First-principles data

Task: estimate the PET-MAD-S 1.6 (machine-learned potential) result for Cs4AsI (#166).
Answer: atomic volume 58.8 Å³ per atom

Q: What does SevenNet-0 (machine-learned potential) give for NaAc2OsSe6 (#225)?
A: The atomic volume is 26.2 Å³ per atom.

Task: estimate the DFT (LDA) result for Pb3Au2Hg2Sb4 (#164) (remark: doubtful: the average over energy may be far from the value at the Fermi level itself, and can even change the other way).
Answer: electronic DOS in a window of about ±0.4 eV centered on the Fermi energy 0.353 states/eV per atom

Task: estimate the DFT-r2SCAN result for NaHg2InS4 (#8).
Answer: heat of formation -0.60 eV atom⁻¹

Task: estimate the rVV10 result for Kr (Fm-3m) (at 1.5 GPa).
Answer: atomic volume 35.9 Å³ per atom

Task: estimate the RS-DDH result for Cs2PbF6 (#225) (fixed Cs2SnF6 cell).
Answer: calculated lowest direct band-gap energy E_dir 8.386 eV

Q: What does DFT-HSE06 give for PbGeSeO6 (#149) (-0.75% uniaxial strain parallel to [0001])?
A: The calculated lowest direct band-gap energy E_dir is 3.705 eV, the strain energy E_s is 0.398 meV atom⁻¹ and the σ (uniaxial, tension positive) is -1.020 GPa.

Task: estimate the r2SCAN+D3(BJ) result for Ni3GeTe2 (#194).
Answer: electronic DOS in a window of about ±0.4 eV centered on the Fermi energy 0.538 states/eV per atom

Task: estimate the DFT-PBEsol result for Ca3SeTe2 (#164) (remark: without LO-TO splitting).
Answer: highest-frequency Γ mode without LO–TO splitting 233 cm⁻¹

Q: What does DFT-PBEsol give for CaYCo2Ga (#44)?
A: The minimum optical phonon frequency ω_min at the Γ point (imaginary modes negative) is 113.0 cm⁻¹.

Task: estimate the SevenNet-l3i5 (machine-learned potential) result for Co2InAg3Au4 (#38) (remark: not the ground state).
Answer: minimum optical phonon frequency ω_min at the Γ point (imaginary modes negative) -35.87 cm⁻¹

Q: What does DFT (LDA) give for Na2TlNbO4 (I-42m) (+2% biaxial strain in the (110) plane)?
A: The electron effective mass m* is 0.63 m_e.

Q: What does DFT-r2SCAN give for Nb5VCoAu (#25)?
A: The a is 5.084 Å, the lattice parameter b is 5.106 Å, the lattice parameter c is 5.055 Å, the density is 9.761 g cm⁻³ and the average nearest-neighbor distance ⟨d_NN⟩ is 2.553 Å.

Task: estimate the TPSS result for MoAu2 (#191) (remark: doubtful: it includes the strain energy of another functional's geometry).
Answer: heat of formation 0.34 eV atom⁻¹

Q: What does HISS give for Sn2SiSSe5 (#156)?
A: The calculated lowest direct band-gap energy E_dir is 1.597 eV and the directional harmonic mean hole mass ⟨1/m_h*⟩⁻¹ is 0.503 m_e.

Task: estimate the optB88-vdW+SOC result for Y2MnNi4P3 (#115).
Answer: electronic DOS in a window of about ±0.2 eV centered on the Fermi energy 0.597 states/eV per atom, largest atomic spin magnetic moment 2.879 μB and maximum magnitude of the site-projected orbital moment 0.015 μB

Q: What does Stillinger-Weber (force field) give for Cd5Zn2Se3Te4 (#160) (remark: without LO-TO splitting)?
A: The highest-frequency Γ mode without LO–TO splitting is 292 cm⁻¹.

Q: What does DFT (LDA) give for C22H12N2O2S (P-1) (at 1 GPa) (remark: doubtful)?
A: The electron effective mass m* is 4.08 m_e.

Q: What does DFT-r2SCAN give for MgZn4O5 (#71) ((001) in-plane biaxial strain of -1%)?
A: The calculated lowest direct band-gap energy E_dir is 2.054 eV.
Experimentally, Zn0.8Mg0.2O (alloy, Fm-3m) has a smallest direct gap of 4.73 eV (film, abstract says band gap).

Q: What does DFT-r2SCAN give for Y3Si2C2 (#139)?
A: The electronic DOS in a window of about ±0.2 eV centered on the Fermi energy is 0.543 states/eV per atom, the Hill shear modulus is 44.20 GPa, the polycrystalline Young's modulus (Hill) is 115.6 GPa, the second-order elastic constant C11 is 179.8 GPa, the second-order elastic constant C12 is 74.52 GPa and the second-order elastic constant C13 is 45.14 GPa.

Task: estimate the DFT-r2SCAN result for Cu2Al5 (#139).
Answer: a 2.787 Å, lattice parameter c 26.03 Å, density 4.305 g cm⁻³, average nearest-neighbor distance ⟨d_NN⟩ 2.646 Å, d_min(Cu–first shell) 2.539 Å and longest Cu–neighbour distance in the first coordination sphere 2.787 Å

Q: What does optB88-vdW give for Ag4CdHgSn2S4Se4 (P1)?
A: The calculated electronic band gap is 0.00 eV.

Task: estimate the DFT-PBEsol result for Ti2Ni4InGa (P4/mmm).
Answer: atomic volume 13.2 Å³ per atom

Task: estimate the DFT-r2SCAN result for Au5Si (C2/m).
Answer: electronic DOS in a window of about ±0.2 eV centered on the Fermi energy 0.263 states/eV per atom

Q: What does DFT (LDA) give for Fe2PtMnNi4 (#123)?
A: The electronic DOS in a window of about ±0.2 eV centered on the Fermi energy is 1.356 states/eV per atom, the near-E_F spin polarization is 3.35 %, the Hill shear modulus is 105.9 GPa, the polycrystalline Young's modulus (Hill) is 272.2 GPa, the second-order elastic constant C11 is 282.7 GPa and the second-order elastic constant C12 is 175.1 GPa.

Task: estimate the DFT-HSE06 result for Rb2PbI4 (C2/m).
Answer: atomic volume 47.5 Å³ per atom

Task: estimate the HLE17 result for Ba2AgSbO6 (I4/m) (+2.4% uniaxial strain along [001], other dimensions held) (remark: doubtful).
Answer: electron effective mass m* 2.61 m_e

Task: estimate the DFT-r2SCAN result for Zr3NiLiCuAl3 (P-62c).
Answer: electronic DOS in a window of about ±0.4 eV centered on the Fermi energy 0.555 states/eV per atom

Task: estimate the DFT-PBEsol result for LaNi4Al (#65).
Answer: electronic DOS in a window of about ±0.2 eV centered on the Fermi energy 0.456 states/eV per atom

Task: estimate the DFT-r2SCAN result for TiNb3Co7Cu (#160) (-4.5% uniaxial strain parallel to [11-20]) (remark: doubtful).
Answer: strain energy E_s 27.05 meV atom⁻¹

Q: What does r2SCAN-L give for Sc2Cu2GeSiSb2 (#115)?
A: The calculated electronic band gap is 0.00 eV.

Task: estimate the DFT-PBEsol result for Na2YSbO4 (#10).
Answer: isotropic aggregate V_S 3.174 km s⁻¹ and Debye temperature derived from elastic moduli 437.1 K